DFT results

## NiPtSi2 (Pm, #6), neutral silicon vacancy (next to 2 Ni, 4 Pt and 4 Si), 24 atoms per supercell
GGA-PBEsol results
near-Fermi-level density of states (DOS, window half-width ≈ 0.4 eV): 0.218 states/eV per atom

## ordered MoReSe0.5S3.5, 2D form
GGA-PBE results
near-Fermi-level density of states (DOS, window half-width ≈ 0.4 eV): 0.346 states/eV per atom
mixing energy relative to isostructural MoReS4 and MoReSe4 sheets: -6.671 meV/atom

## FeLi2Te2 (P-4m2, #115), tungsten at the iron position, 25% W-doped
GGA-PBE results
remark: not the ground state
near-Fermi-level density of states (DOS, window half-width ≈ 0.4 eV): 0.535 states/eV per atom
degree of spin polarisation around E_F: -91.49 %
net spin magnetic moment per cell: 8 Bohr magnetons
maximum local spin moment: 3.008 Bohr magnetons

## ScTe (P63/mmc, #194)
revTPSS results
near-Fermi-level density of states (DOS, window half-width ≈ 0.4 eV): 0.612 states/eV per atom

## W (Im-3m, #229)
WC results
near-Fermi-level density of states (DOS, window half-width ≈ 0.4 eV): 0.486 states/eV per atom
intraband plasma frequency ω_p (isotropic average): 7.825 eV
directionally averaged resistivity–mean free path product: 7.846 10⁻¹⁶ Ω m²
experimental value: plasma energy 6.41 eV (Drude fit by eye to infrared optical constants); W (Im-3m): product of resistivity and mean free path 10.1 10⁻¹⁶ Ω m² (film, by Fuchs' model, Fuchs-Sondheimer fit of resistivity against thickness)

## PdPtSi (Pm)
r²SCAN results
near-Fermi-level density of states (DOS, window half-width ≈ 0.4 eV): 0.184 states/eV per atom

## AgCuNi4Sn2 (R-3m, #166)
GGA-PBE results
near-Fermi-level density of states (DOS, window half-width ≈ 0.4 eV): 0.529 states/eV per atom

## Ni2Si2Y (I4/mmm, #139), antimony at the silicon position, 1-in-10 replacement
PW91 results
near-Fermi-level density of states (DOS, window half-width ≈ 0.4 eV): 0.554 states/eV per atom

## WGeSi (C2/m), Sb substituting for Ge, 1 in 12
GGA-PBEsol results
near-Fermi-level density of states (DOS, window half-width ≈ 0.4 eV): 0.211 states/eV per atom

## B3InSc9Sn2 (P-3m1, #164)
GGA-PBEsol results
near-Fermi-level density of states (DOS, window half-width ≈ 0.4 eV): 0.466 states/eV per atom
energy of mixing ΔE_mix (reference states: Sc3BIn and Sc3BSn, both in space group Pm-3m): -5.672 meV/atom

## D011 Al3Ni
optB88-vdW results
near-Fermi-level density of states (DOS, window half-width ≈ 0.4 eV): 0.279 states/eV per atom

## ZrOs2 (P63/mmc), W substituting for Zr, 1 in 12
r2SCAN+SOC results
near-Fermi-level density of states (DOS, window half-width ≈ 0.4 eV): 0.849 states/eV per atom

## rock-salt NbC (Fm-3m)
GGA-PBEsol results
remark: doubtful
near-Fermi-level density of states (DOS, window half-width ≈ 0.4 eV): 0.367 states/eV per atom

## Hf6ZrTiC2N6 (Pm), neutral C-on-N antisite (site 1 of 6), 32-atom cell
r²SCAN results
near-Fermi-level density of states (DOS, window half-width ≈ 0.4 eV): 0.291 states/eV per atom

## Ti6InAlC2 (P4/mmm)
GGA-PBE results
near-Fermi-level density of states (DOS, window half-width ≈ 0.4 eV): 0.661 states/eV per atom

## KP2 (Fd-3m, #227)
WC results
remark: doubtful
near-Fermi-level density of states (DOS, window half-width ≈ 0.4 eV): 0.594 states/eV per atom

## ordered PtGe0.5Si0.5 (Pm, #6)
GGA-PBE results
near-Fermi-level density of states (DOS, window half-width ≈ 0.4 eV): 0.258 states/eV per atom

## CN4Nb2Ti3 (Cm, #8), neutral niobium vacancy (next to 2 C and 4 N), 30 atoms per supercell
rVV10 results
near-Fermi-level density of states (DOS, window half-width ≈ 0.4 eV): 0.337 states/eV per atom

## Heusler LiPd2Ge (Fm-3m), neutral Li-on-Pd antisite, 32-atom cell
rev-vdW-DF2 results
remark: doubtful: the average over energy may be far from the value at the Fermi level itself, and can even change the other way
near-Fermi-level density of states (DOS, window half-width ≈ 0.4 eV): 0.405 states/eV per atom

## WRe2O9 (P4/mmm)
rSCAN results
near-Fermi-level density of states (DOS, window half-width ≈ 0.4 eV): 0.153 states/eV per atom

## Ta9Co2S6 (P-62m)
GGA-PBEsol results
near-Fermi-level density of states (DOS, window half-width ≈ 0.4 eV): 0.514 states/eV per atom

## IrCuAl2 (P63mc), Au substituting for Ir, 1 in 8
GGA-PBE results
near-Fermi-level density of states (DOS, window half-width ≈ 0.4 eV): 0.364 states/eV per atom

## NbSi2 (P3212, #153), neutral silicon vacancy, 27 atoms per supercell
GGA-PBE results
near-Fermi-level density of states (DOS, window half-width ≈ 0.4 eV): 0.359 states/eV per atom

## CsCl-type HgLi, neutral interstitial hydrogen atom, 32 atoms per supercell
GGA-PBE results
near-Fermi-level density of states (DOS, window half-width ≈ 0.4 eV): 0.311 states/eV per atom

## C49 Si2Zr, neutral interstitial boron atom, 30 atoms per supercell
LDA results
near-Fermi-level density of states (DOS, window half-width ≈ 0.4 eV): 0.371 states/eV per atom

## Si2TaTi (Cmmm, #65), neutral tantalum vacancy, 32 atoms per supercell
GGA-PBEsol results
near-Fermi-level density of states (DOS, window half-width ≈ 0.4 eV): 0.592 states/eV per atom

## PtPdSi2 (P21/m), Ge substituting for Si (site 1 of 2), 6.25% Ge
rSCAN results
near-Fermi-level density of states (DOS, window half-width ≈ 0.4 eV): 0.246 states/eV per atom

## MoReS4Se4W2, 2D form
r²SCAN results
remark: doubtful
near-Fermi-level density of states (DOS, window half-width ≈ 0.4 eV): 0.260 states/eV per atom
degree of spin polarisation around E_F: 42.25 %

## Ag5Li3 (P3m1, #156), zinc at the silver position (site 4 of 5), 5% Zn-doped
PW91 results
near-Fermi-level density of states (DOS, window half-width ≈ 0.4 eV): 0.300 states/eV per atom

## D023 Al3Zr, mercury at the aluminum position (site 3 of 3), 4.17% Hg-doped
WC results
near-Fermi-level density of states (DOS, window half-width ≈ 0.4 eV): 0.274 states/eV per atom

## CGeSi2 (Pmc21, #26), neutral silicon vacancy (site 2 of 2), 32 atoms per supercell
GGA-PBEsol results
near-Fermi-level density of states (DOS, window half-width ≈ 0.4 eV): 0.134 states/eV per atom

## pyrite PdSe2
WC results
near-Fermi-level density of states (DOS, window half-width ≈ 0.4 eV): 0.549 states/eV per atom